First-principles data

## CuNaPRb in No. 11
PET-OMat-S (machine-learned potential) results
volume: 26.8 Å^3/atom

## InN in P42/mnm, -1.5% biaxial strain in the (001) plane
DFT-r2SCAN results
volume: 16.1 Å^3/atom
measured: unstrained InN (P63mc): volume = 15.39 Å³/atom (diffraction)

## BaGa4O8Pb in No. 6
DFT-PBEsol results
volume: 15.5 Å^3/atom

## LaFeO3 in R-3c, spins up-down-up-down
HSEsol results
computed band gap: 3.49 eV